revPBE predicts that the (110) surface of chalcopyrite AgInS2 [I-42d] (8.4 Å film) has a calculated smallest direct gap of 1.237 eV. Experimentally, bulk AgInS2 (chalcopyrite, I-42d) has a band gap of 1.9 eV (298 K, low-temperature form).
HSE06@PBE predicts that Na$_2$Te [Fm$\bar{3}$m] has a calculated smallest direct gap of 2.741 eV.
DFT-PBE gives the (1 0 0) tetragonal HfO$_2$ surface (5.3 Å thick film) a calculated smallest direct gap of 2.609 eV. When bulk HfO2 (phase not stated) is measured, the smallest direct gap is 5.9 eV.
DFT-PBEsol gives the (0001) surface of alpha-quartz SiO2 [P3121] (7.3 Å film) a calculated smallest direct gap of 3.609 eV. As measured, bulk SiO2 (P42/mnm) has an optical gap of 8.75 eV (single crystal, 290 K, optical absorption threshold).
PBE0@PBE predicts that a sheet of 4H-SnS2 [P63mc] (2 layers) has a calculated smallest direct gap of 3.193 eV. As measured, bulk SnS2 (CdI2 type, P-3m1) has a smallest direct gap of 2.88 eV (single crystal, forbidden direct transitions, optical absorption).
non-SCC DFTB+LJ (tight binding) predicts that a sheet of r-BN [R3m] (4 layers) has a calculated smallest direct gap of 3.935 eV. In experiments on BN (hexagonal (layered), P63/mmc), the smallest direct gap is 6.42 eV (film, 300 K, photocurrent excitation spectroscopy).
WC gives the (1 1 0) Ge$_3$Sn surface [C2/m] (H-passivated thin film, t = 8.0 Å) a calculated smallest direct gap of 1.129 eV.
DFT-PBEsol predicts that the (10$\bar{1}$0) alpha-NaS surface (4.4 Å thick film) has a calculated smallest direct gap of 1.637 eV.
DFT-HSE06 gives the (1 0 0) BaBiBrO$_2$ surface [I4mm] (8.1 Å thick film) a calculated smallest direct gap of 3.037 eV.
DFT (LDA) gives a (110) film of AgGaS2 (about 8 Å thick (on the ordered crystal's own axes)) a calculated smallest direct gap of 1.601 eV.
HSE06@PBE gives the (11-20) surface of CuPt-ordered AlGaAs2 [R3m] (10.0 Å film) a calculated smallest direct gap of 1.768 eV.
DFT (LDA) gives a sheet of BP [P-6m2] (2 layers) a calculated smallest direct gap of 0.688 eV. As measured, BP (F-43m) has a smallest direct gap of 4.25 eV (film, photo- and electroreflectance).
HSE06@PBE gives MgO$_2$Pb [P4mm] a calculated smallest direct gap of 3.241 eV.
DFT-PBE predicts that the (0 1 0) CO$_4$Si surface [Cc] (11.7 Å thick film) has a calculated smallest direct gap of 3.065 eV.
HSE06@PBE predicts that a 2D sheet of Bi$_2$Sb$_2$Se$_3$Te$_3$ [C2/m] (2 ML) has a calculated smallest direct gap of 0.644 eV.
DFT-HSE06 predicts that a 2D sheet of rucklidgeite (Bi$_2$PbTe$_4$) (2 ML) has a calculated smallest direct gap of 0.954 eV.